Simulation summary

PBEsol gives intermetallic FeCo₄Ga₃ (R3̄m) a lattice constant a of 3.994 Å and a unit-cell parameter c of 19.67 Å.

PBEsol predicts that a scandium substitutional on yttrium in AlB2-type YSi₂ (1 in every 8 substituted) has a substitutional energy of 0.60 eV.

HSE12s+SOC predicts that a freestanding sheet of Sn₃S₃Se₂Te (Cm) (1 monolayer) has a calculated Eg of 0.61 eV.

PBEsol predicts that the (101) surface of Tb2O2Te (I4/mmm) (7.4 Å film) has a WF of 2.60 eV.

BLYP gives Si substituting for N (next to 3 Ga and 1 In) in InGa3N2As2 (R3m) (1 in 8) (remark: doubtful: it includes the strain energy of another functional's geometry) a substitutional energy of -0.38 eV.

r2SCAN predicts that BaCaCdAsBi (Cmc2₁) has a hole conductivity effective mass (directional harmonic mean) of 0.159 m_e.

LDA predicts that Sn₃SSe₅ (P31m) has a formation energy from the elements of -0.37 eV/atom.

r2SCAN gives the lithium copper tantalum telluride Li₂CuTaTe₄ (P4̄2m) a Hill shear modulus of 6.60 GPa, an E_VRH of 16.79 GPa, a c11 of 24.43 GPa, a c12 of 2.26 GPa, a c13 of 5.02 GPa and a c33 of 41.27 GPa.

PET-OMAD-S (machine-learned potential) predicts that the (101) surface of copper gallium telluride CuGa₂Te₄ (I4̄2m) (thickness t = 5.2 Å) has a specific surface energy of 0.41 J m-2.

PBEsol predicts that a chromium substitutional on vanadium in palmierite-type Ba₃V₂O₈ (1 in every 4 substituted) has a calculated widest gap in the density of states around EF of 2.751 eV and a calculated HOMO-LUMO gap of 0.000 eV. As measured, undoped Ba3V2O8 (R-3m) has an optical gap of 3.57 eV (powder, diffuse reflectance edge).

r2SCAN gives the (101) surface of NiAlNO (P4/nmm) (thickness t = 9.4 Å) a calculated Eg of 0.00 eV.

LDA predicts that a neutral missing zinc atom in intermetallic Sc₄RhZnGa₂ (R3̄m) (32 atoms per supercell) has a density of states within about 0.4 eV of the Fermi energy of 0.636 states/eV per atom.